Calculated properties

[HISS] iron cobalt germanide (FeCo4Ge), (100) surface slab, approximately 15 Å thick, indexed in the ordered unit cell, with Ir on the outermost Co sites: theoretical band gap = 0.0 eV
[DFT-HSE06] strontium gold phosphide (SrAuP) (No. 71), (100) surface plane, 4.3 Å thick film: theoretical band gap = 1.0 eV
[DFT (LDA)] mercury copper phosphide (HgCu4P2) (No. 12): theoretical band gap = 0.0 eV
[HSEsol] Ru-Co-Ni compound Ru2Co3Ni (No. 156), (11-20) surface plane, 5.2 Å thick film: theoretical band gap = 0.0 eV
[DFT-HSE06] molybdenum diarsenide (MoAs2) (No. 12), (010) surface plane, 9.8 Å thick film: theoretical band gap = 0.0 eV [measured: bulk MoAs2 (C2/m): band gap 0 eV (a metal, no gap)]
[WC] iron gold antimonide (FeAuSb4) (No. 10), (110) surface plane, 9.4 Å thick film: theoretical band gap = 0.0 eV
[PBE0@PBE] 1T-hafnium diselenide: theoretical band gap = 1.9 eV [measured: band gap 1.13 eV (1T octahedral layered)]
[HSE12s] Ni-Au-Sn compound NiAu2Sn4 (No. 12), (110) surface plane, 7.7 Å thick film: theoretical band gap = 0.0 eV
[HSEsol+SOC] HfW3C4 (C2/m), (010) surface, 6.2 Å film: theoretical band gap = 0.0 eV
[DFT-r2SCAN] magnesium zinc mercury fluoride (Mg2ZnHgF4) (No. 10): theoretical band gap = 0.0 eV
[DFT-HSE06] cadmium mercury sulfide (CdHgS2), (100) surface slab, parent-cubic {110} orientation, with a thickness of about 10 Å: theoretical band gap = 1.9 eV
[HSEsol] Sc2GeTe4(100) (No. 119), 8.7 Å thick film: theoretical band gap = 1.1 eV